First-principles data

clinopyroxene CaFeSi2O6 by GGA-PBE (remark: in its own antiferromagnetic order) → net magnetic moment μ 0.00 Bohr magnetons per atom
β-tungsten oxide (W10O29) by r²SCAN+D4 → net magnetic moment μ 0.00 Bohr magnetons per atom
cubic Laves phase ZrFe2 by r²SCAN → net magnetic moment μ 1.19 Bohr magnetons per atom [lab value: net moment 1.05 μB/atom (at 4.2 K)]
green phase BaSm2CuO5 by B3LYP (remark: in its own antiferromagnetic order; 4f moments left out) → net magnetic moment μ 0.00 Bohr magnetons per atom
NiO in Fm-3m by optB86b-vdW (remark: in its own antiferromagnetic order) → net magnetic moment μ 0.00 Bohr magnetons per atom
NbFeSb (niobium iron antimonide) in F-43m by vdW-DF2 → net magnetic moment μ 0.00 Bohr magnetons per atom
C15 LaRh2 by SCAN → net magnetic moment μ 0.00 Bohr magnetons per atom
Ta in Im-3m by revPBE → net magnetic moment μ 0.00 Bohr magnetons per atom
Co-Ti-Ga compound Co2TiGa in Fm-3m by rVV10 → net magnetic moment μ 0.25 Bohr magnetons per atom [lab value: saturation moment per atom 0.2 μB (L2_1)]
SmCrO3 in Pnma by HSE06 (remark: in its own antiferromagnetic order; 4f moments left out) → net magnetic moment μ 0.00 Bohr magnetons per atom
HgCr2S4 in Fd-3m by vdW-DF-cx → net magnetic moment μ 0.86 Bohr magnetons per atom [lab value: saturation moment per atom 0.78 μB (spinel, in a saturating field, metamagnetic, spiral order in zero field)]
Eu3S4 (europium sulfide) in I-43d by GGA-PBEsol → net magnetic moment μ 2.71 Bohr magnetons per atom
K6 P5 S20 Yb3 in C2/c by LDA → net magnetic moment μ 0.09 Bohr magnetons per atom
Nb3Ir in Pm-3n by r²SCAN+D3 → net magnetic moment μ 0.00 Bohr magnetons per atom
BaMn2P2 (barium manganese phosphide) in I4/mmm by SCAN (remark: in its own antiferromagnetic order) → net magnetic moment μ 0.00 Bohr magnetons per atom
B8 Ce15 N25 in R-3c by HSEsol → net magnetic moment μ 0.19 Bohr magnetons per atom